Simulation summary

Q: What does r2SCAN+rVV10 give for the lithium copper protactinium telluride Li2Cu2PaTe4 (#12)?
A: The 3d orbital population per Cu atom (occupied states) is 9.8, the VBM-referenced center of mass of the occupied Cu 3d partial DOS is -3.14 eV, the 6d orbital population per Pa atom (occupied states) is 2.9, the 5f orbital population per Pa atom (occupied states) is 1.8, the VBM-referenced center of mass of the occupied Pa 5f partial DOS is -1.28 eV and the 5s orbital population per Te atom (occupied states) is 1.7.

Task: estimate the r2SCAN meta-GGA result for the ruthenium rhodium gallium germanide RuRhGaGe (#216).
Answer: Fermi-level DOS projected onto Ru 4d orbitals (per eV per Ru atom) 0.50, Fermi-level DOS projected onto Rh 4d orbitals (per eV per Rh atom) 0.30, Fermi-level DOS projected onto Ga 4s orbitals (per eV per Ga atom) 0.038, Fermi-level DOS projected onto Ga 4p orbitals (per eV per Ga atom) 0.046, Fermi-level DOS projected onto Ge 4s orbitals (per eV per Ge atom) 0.061 and Fermi-level DOS projected onto Ge 4p orbitals (per eV per Ge atom) 0.044

Task: estimate the r2SCAN+SOC result for Cl1 N1 Th1 (#129).
Answer: spin splitting of the valence band 0.00 meV, k-linear spin-splitting coefficient of the valence band 0.00 eV Å, conduction-band spin splitting Δc 0.00 meV and spin-splitting coefficient αCB 0.00 eV Å

Task: estimate the HSE06 hybrid DFT result for CuGa3Cr8Se16 (P-4m2).
Answer: theoretical electronic band gap 0.00 eV

Q: What does r2SCAN+U+rVV10 give for Cs2CuMnCl6 (P4/nmm)?
A: The magnetic moment is 0.40 Bohr magnetons per atom.

Task: estimate the r2SCAN meta-GGA result for the calcium lanthanum hydride CaLa2H8 (#71).
Answer: closest Ca–H contact distance 2.26 Å, shortest H–H bond length 2.30 Å and closest La–H contact distance 2.39 Å

Q: What does r2SCAN shifted to the HSE06 gap give for the barium strontium uranium oxide BaSr4U3O14 (#64)?
A: The refractive index along the a axis at 589 nm is 1.98, the refractive index n along [010] at λ = 589 nm is 2.00 and the refractive index nc at 589 nm is 2.00.

Q: What does r2SCAN meta-GGA give for the calcium silver germanide CaAg6Ge2 (#123)?
A: The C11 is 117 GPa, the C12 is 47.7 GPa, the C13 is 77.3 GPa, the C33 is 108 GPa, the C44 is 34.6 GPa and the C66 is 21.6 GPa.

Q: What does r2SCAN meta-GGA give for the Yb-Cu-Ga compound YbCuGa3 (#12)?
A: The Fermi-level density of states is 0.49 per eV per atom.

Q: What does r2SCAN+rVV10 give for K2CaHgCl6 (R3)?
A: The V/N is 28.2 A^3/atom.

Task: estimate the r2SCAN meta-GGA result for the Hf-Fe-Ru compound Hf5FeRu4 (#123).
Answer: bulk modulus 199 GPa

Q: What does r2SCAN meta-GGA give for the Sc-Ni-Rh-Sn compound Sc3NiRh2Sn3 (#189)?
A: The Fermi-level DOS projected onto Sc 3d orbitals (per eV per Sc atom) is 0.31, the Fermi-level DOS projected onto Ni 3d orbitals (per eV per Ni atom) is 0.15, the Fermi-level DOS projected onto Rh 4d orbitals (per eV per Rh atom) is 0.29, the Fermi-level DOS projected onto Sn 5s orbitals (per eV per Sn atom) is 0.013 and the Fermi-level DOS projected onto Sn 5p orbitals (per eV per Sn atom) is 0.17.

Task: estimate the r2SCAN+rVV10 result for Sb2Te3 (P-3m1).
Answer: elastic shear modulus 16.1 GPa, modulus of elasticity 40.9 GPa, Poisson's ratio 0.27, density 6.23 g/cm3, B 28.7 GPa and A^U 0.81
In experiments on Sb2Te3 (R-3m), the shear modulus is 18 GPa (polycrystal, 300 K, resonant ultrasound), the Young's modulus is 45 GPa (polycrystal, 300 K, resonant ultrasound) and the bulk modulus is 40 GPa (equation of state with B' = 4.0). In experiments on Sb2Te3 (rhombohedral, R-3m), the density is 6.5 g/cm³.

Task: estimate the r2SCAN meta-GGA result for the La-Ni-In compound La3Ni2In7 (#65).
Answer: main component Vzz of the EFG tensor at Ni -2.04 ×10²¹ V/m², ηQ(Ni) 0.07, magnitude of e²qQ/h at the Ni site 8.00 MHz and highest Ni NQR frequency 4.00 MHz

Task: estimate the r2SCAN meta-GGA result for the 121Sb Mössbauer spectrum of O12 P4 Sb1 (#15).
Answer: δIS (Sb, rel. to InSb) -3.60 mm/s, Sb Mössbauer quadrupole coupling constant e²qQ 4.79 mm/s, main component Vzz of the EFG tensor at Sb -10.9 ×10²¹ V/m² and ηQ(Sb) 0.49

Q: What does r2SCAN+U+rVV10 shifted to the HSE06 gap give for the thallium manganese uranium chloride Tl2MnUCl8 (#10)?
A: The n(0) is 1.84, the clamped-ion dielectric permittivity ε(∞) is 3.40, the real refractive index (589 nm) is 1.89, the zero-frequency electronic birefringence Δn(0) is 0.113, the Δn at 589 nm is 0.131 and the direct absorption onset at α = 1 μm⁻¹ is 3.33 eV.